According to GW (G₀W₀@PBEsol), monoclinic Bi₂ScLiO₇ (space group C2) has a calculated band gap of 1.57 eV.
According to PBE, orthorhombic Ti₂ZrN₃ (space group Immm) has a volume of 10.5 Å³ per atom.
According to LDA, hexagonal ScN (space group P6₃/mmc) (+0.75% biaxial strain in the (0001) plane) has a strain normal to the (0001) plane of -0.333 %.
According to PBE, PtNiSi2 (space group Pmn21) (Pm order with 100% unlike pairs) has a density of 9.264 g/cm³ and a mean distance to the nearest neighbour of 2.366 Å.
At the PET-OMat-S (machine-learned potential) level, rutile VO₂ (space group P4₂/mnm) (+3% uniaxial strain along [100], other dimensions held) shows an energy relative to the unstrained cell of 8.745 meV/atom and a uniaxial stress, positive in tension of 8.941 GPa.
At the SCAN level, monoclinic VTa₂C₃ (space group C2/m) (C2/m order) (remark: doubtful: it includes the strain energy of another functional's geometry) shows an energy of formation of -0.57 eV per atom.
According to MACE-MPA-0 (machine-learned potential), tetragonal TaBiPb₂O₆ (space group P4/mmm) has a lowest optical phonon at the zone centre (negative if imaginary) of -248.4 cm⁻¹.
At the PBEsol level, monoclinic Al₂InScN₄ (space group P2/m) shows a shortest distance from In to its first shell of neighbours of 2.245 Å and a longest distance from In to its first shell of neighbours of 2.267 Å.
At the LAK level, monoclinic WGePbO₆ (space group P2) (remark: doubtful) shows a hole mass (harmonic mean over directions) of 2.341 m_e.
At the PBE level, orthorhombic Ir₂RuTiO₈ (space group Pmmm) shows an energy of formation of -1.37 eV per atom.
At the LDA level, a two-dimensional crystal of CoO₂ (remark: doubtful: the smearing may have much effect on the result) shows a net moment of 0.31 μB per atom.
In the lab, unstrained BaGe (Cmcm) shows a volume of 32.45 Å³/atom (diffraction). At the PET-MAD-S 1.6 (machine-learned potential) level, orthorhombic BaGe (space group Cmcm) (+2% uniaxial strain along [100]) shows a volume of 33.4 Å³ per atom.
According to PBE, tetragonal Ni₂Fe₂Mn (space group I4mm) (remark: doubtful) has a net moment of 0.65 μB per atom.
According to PBE, tetragonal MoAl₂O₆ (space group P4₂/mnm) has a volume of 9.9 Å³ per atom.
According to PBEsol, cubic SnK₂Br₆ (space group Fm3̄m) (-1.6% biaxial strain in the (001) plane) has a mean electron mass of 0.27 electron masses.
According to r²SCAN, β-Zr₂N₂S (+3% uniaxial strain along [1-100], other dimensions held) has a static permittivity of 22.9.
At the MACE-MPA-0 (machine-learned potential) level, IrCo2NiSi8 (space group C2/m) shows a lowest optical phonon at the zone centre (negative if imaginary) of 80.44 cm⁻¹.
According to GLLB-SC, delafossite CuYO2 (space group R-3m) has a mean electron mass of 0.76 electron masses.
According to r²SCAN, rhombohedral GaIn₆NAs₆ (space group R3m) has a density of 5.553 g/cm³, a mean distance to the nearest neighbour of 2.519 Å, a lattice constant a of 4.197 Å, a lattice constant c of 71.86 Å and a mean distance from the N site to its 4 nearest neighbours of 2.385 Å.
When TlAuLi2 (F-43m) is measured, the volume is 17.56 Å³/atom (diffraction). At the SCAN level, cubic TlAuLi₂ (space group F4̄3m) shows a volume of 17.2 Å³ per atom.
At the SevenNet-0 (machine-learned potential) level, 2H delafossite AlAuO₂ shows an energy of formation of -1.91 eV per atom.
According to rigid-ion Morse (force field), rhombohedral SnZnO₃ (space group R3c) (-3.6% biaxial strain in the (0001) plane) has a volume of 10.5 Å³ per atom.
According to PBEsol, GeZrO4 (space group Pc) has a mean electron mass of 0.94 electron masses.
At the PBEsol level, monoclinic In₂Sc₃N₅ (space group C2/m) (+1% uniaxial strain along [001], other dimensions held) (remark: doubtful: the differences between the cells may be largely numerical noise or rounding) shows a mean electron mass of 0.50 electron masses.
According to SevenNet-0 (machine-learned potential), Ge6SiC5 (space group Cm) (remark: doubtful: it relaxed to a cell whose proportions differ from the given one's by over 8%) has a shear modulus (Hill average) of 44.10 GPa, a Young's modulus (Hill average) of 116.4 GPa, a Poisson's ratio (Hill average) of 0.320, a longitudinal speed of sound in a polycrystal of 5.540 km/s, a transverse speed of sound in a polycrystal of 2.853 km/s and an elastic Debye temperature of 400.6 K.
At the PBE level, orthorhombic tridymite (SiO₂) (space group C222₁) (+2% biaxial strain in the (100) plane) (remark: doubtful) shows a hole mass (harmonic mean over directions) of 2.101 m_e.
At the PBEsol level, tetragonal Al₈NiCuMo₂ (space group P4/mmm) (-1.2% biaxial strain in the (100) plane) shows a lattice constant c of 5.453 Å, a density of 4.332 g/cm³, a mean distance to the nearest neighbour of 2.532 Å, a shortest distance from Al to its first shell of neighbours of 2.522 Å, a longest distance from Al to its first shell of neighbours of 3.127 Å and a strain normal to the (100) plane of 1.199 %.
At the PET-MAD-S 1.6 (machine-learned potential) level, Ga6P5As (space group P3m1) shows an energy of formation of -0.50 eV per atom.
At the LDA level, tetragonal Cu₃SSe₂ (space group P4/nmm) (remark: doubtful: it includes the strain energy of another functional's geometry) shows an energy of formation of -0.09 eV per atom.
Experiment gives ZnO (wurtzite, P63mc) at ambient pressure a = 3.25, c = 5.206 Å (powder, biosynthesised at pH 12, crystallite size about 15 nm, X-ray diffraction). Experiment gives ZnO (zincite, P63mc) at ambient pressure a density of 5.68 g/cm³ (from specific gravity). At the PBE level, wurtzite ZnO (space group P6₃mc) (at 10 GPa) shows a lattice constant a of 3.216 Å, a lattice constant c of 5.185 Å, a density of 5.819 g/cm³, a mean distance to the nearest neighbour of 1.959 Å, a shortest distance from Zn to its first shell of neighbours of 1.959 Å and a longest distance from Zn to its first shell of neighbours of 1.967 Å.
At the LDA level, tetragonal SnNiCoSi (space group P4mm) (-0.5% biaxial strain in the (001) plane) (remark: doubtful) shows a density of states within about 0.2 eV of the Fermi level of 0.529 states/eV per atom.
When Zn2MgO3 (alloy, P63mc) is measured, the band gap is 3.99 eV (film, optical transmission). According to HSE06@PBE, trigonal Zn₂MgO₃ (space group P3m1) has a calculated smallest direct gap of 2.998 eV.